{"formula": "ZnAgP", "sg": "F-43m, No. 216", "xc": "hybrid DFT (HSE06)", "computed energy band gap [eV]": 0.00}
{"formula": "CuZr3Te6", "sg": "P31m", "xc": "DFT (r2SCAN)", "computed energy band gap [eV]": 0.00}
{"formula": "B2 TiZn", "sg": "Pm-3m", "xc": "DFT (r2SCAN)", "computed energy band gap [eV]": 0.00}
{"formula": "Bi2Ba2O2S3", "sg": "C2/m, No. 12", "xc": "G0W0 with spin-orbit coupling", "computed energy band gap [eV]": 2.19}
{"formula": "K3AgCl4", "sg": "R3m", "xc": "hybrid DFT (HSE06)", "computed energy band gap [eV]": 4.27}
{"formula": "SnO (tin(II) oxide)", "sg": "Fm-3, No. 202", "experiment": "SnO (P4/nmm): band gap = 0.7 eV", "xc": "DFT (r2SCAN)", "computed energy band gap [eV]": 2.83}
{"formula": "Ga4GeSiTe2", "sg": "P-42c, No. 112", "xc": "hybrid DFT (HSE06)", "computed energy band gap [eV]": 1.11}
{"formula": "IrTlI6", "sg": "R-3, No. 148", "xc": "rev-vdW-DF2", "computed energy band gap [eV]": 0.00}
{"formula": "K2TaO6P", "sg": "Pnma, No. 62", "xc": "r2SCAN+rVV10", "computed energy band gap [eV]": 3.90}
{"formula": "RbAuP", "sg": "Cmce", "case": "start: r²SCAN", "xc": "GW (G0W0 from r2SCAN)", "computed energy band gap [eV]": 1.58}
{"formula": "MoTaNaO6", "sg": "R3, No. 146", "xc": "hybrid DFT (HSE06)", "computed energy band gap [eV]": 3.39}
{"formula": "Na3VO4 (trisodium orthovanadate)", "sg": "R3c, No. 161", "xc": "DFT (r2SCAN)", "computed energy band gap [eV]": 4.06}
{"formula": "AcLaO2F2", "sg": "P-4m2, No. 115", "xc": "hybrid DFT (HSE06)", "computed energy band gap [eV]": 6.03}
{"formula": "TaO2I", "sg": "Cmcm, No. 63", "xc": "vdW-DF-cx", "computed energy band gap [eV]": 0.67}
{"formula": "YSr2SbO6", "sg": "Fm-3m, No. 225", "xc": "hybrid DFT (HSE06)", "computed energy band gap [eV]": 5.56}
{"formula": "Li4Br3Cl", "sg": "R-3m", "xc": "hybrid DFT (HSE06)", "computed energy band gap [eV]": 6.35}